crystal, space group, system, theory, remark, average volume per atom [Å3/atom], experimental value
BaTa6O16 (barium tantalum oxide), "Amm2, no. 38", -, DFT-r2SCAN, -, 13.1, -
Sr0.875Ba0.125Gd2O4, "Pnma, no. 62", statistically disordered mixed crystal, DFT-r2SCAN, -, 15.3, -
Zr0.938V0.062O2, "P21/c, no. 14", statistically disordered mixed crystal, DFT-r2SCAN, -, 11.7, -
Y2NBr3, "C2/m, no. 12", -, r²SCAN+rVV10, -, 25.4, -
Sc0.631In0.369N, "Fm-3m, no. 225", statistically disordered mixed crystal, DFT-r2SCAN, -, 11.8, -
Sc2Ge1.3Si0.7O7, "C2/m, no. 12", statistically disordered mixed crystal, DFT-r2SCAN, -, 12.1, -
Ta0.733Ni0.267B, "Cmcm, no. 63", statistically disordered mixed crystal, DFT-r2SCAN, -, 10.6, -
Sr4Mn3O10 (strontium manganese oxide), "Cmce, no. 64", -, r²SCAN+U, -, 12.6, "volume 12.58 Å³/atom (293 K, diffraction)"
β-YF3, -, -, DFT-r2SCAN, -, 12.0, volume 11.95 Å³/atom (diffraction)
Bi1.5Cr0.5Te3, "R-3m, no. 166", statistically disordered mixed crystal, r²SCAN+rVV10, -, 32.9, -
6H-A Ba3NiSb2O9, -, -, r²SCAN+U, -, 14.3, Ba3NiSb2O9 (P63mc): volume 14.15 Å³/atom (diffraction)
InGa2PaCl8 (indium gallium protactinium chloride), "P2/m, no. 10", -, r²SCAN+rVV10, -, 30.9, -
Sr2V0.75Cr0.25O4, "I4/mmm, no. 139", statistically disordered mixed crystal, r²SCAN+U, -, 13.2, -
Mo0.25Ge0.75O2, "P42/mnm, no. 136", statistically disordered mixed crystal, r²SCAN+U, -, 9.9, -
niningerite (MgS), -, -, DFT-r2SCAN, -, 17.6, volume 17.61 Å³/atom (diffraction)
Ni0.75Ge0.25O, "Fm-3m, no. 225", statistically disordered mixed crystal, r²SCAN+U, "The cell didn't keep the structure that is given, since its atoms moved up to 1.4 Å from their sites and it was strained by 12%, so its values are those of a distorted form", 10.8, -
Mn3Ni0.25Cu0.75N, "Pm-3m, no. 221", statistically disordered mixed crystal, DFT-r2SCAN, -, 12.0, -
Ti(SeO3)2, R3, -, r²SCAN+rVV10, -, 14.0, Ti(SeO3)2 (P21/c): volume 13.75 Å³/atom (diffraction)
Pt0.952Ti0.048Se2, "P-3m1, no. 164", statistically disordered mixed crystal, r²SCAN+rVV10, -, 21.5, -
Cd0.367Mg0.633CN2, "R-3m, no. 166", statistically disordered mixed crystal, DFT-r2SCAN, -, 11.7, -
Cu2GeTe1.467Se1.533, "Imm2, no. 44", statistically disordered mixed crystal, r²SCAN+rVV10, -, 23.7, -
Ga1.25Y0.75O3, "C2/m, no. 12", statistically disordered mixed crystal, DFT-r2SCAN, "The cell didn't keep the structure that is given, since its atoms moved up to 1.2 Å from their sites, so its values are those of a distorted form", 12.3, -
NbRuSi (niobium ruthenium silicide), "Ima2, no. 46", -, DFT-r2SCAN, -, 14.6, -
Ti1.5Nb0.5GaC, "P63/mmc, no. 194", statistically disordered mixed crystal, DFT-r2SCAN, -, 13.8, -
InMoF6, C2/m, -, r²SCAN+U+rVV10, -, 13.7, -
MnFeTe2, P-4m2, -, r²SCAN+rVV10, -, 26.7, -
Pb0.75Cr0.25S, "Fm-3m, no. 225", statistically disordered mixed crystal, r²SCAN+rVV10, -, 24.1, -
Te2SO7, "Pmn21, no. 31", -, r²SCAN+rVV10, -, 14.2, volume 14.33 Å³/atom (diffraction)
Hf0.5Zr0.5B2, P6/mmm, random alloy, DFT-r2SCAN, -, 10.1, -
Ga1.25Ag0.75O3, "C2/m, no. 12", statistically disordered mixed crystal, DFT-r2SCAN, "The cell didn't keep the structure that is given, since its atoms lie 0.31 Å (rms) from their sites and it was strained by 4%, so its values are those of a distorted form", 11.4, -
Zr2Se0.25S0.75, "Pnnm, no. 58", statistically disordered mixed crystal, DFT-r2SCAN, -, 19.1, -
Cu2Cd0.917Mg0.083SiSe4, "Pmn21, no. 31", statistically disordered mixed crystal, DFT-r2SCAN, -, 22.4, -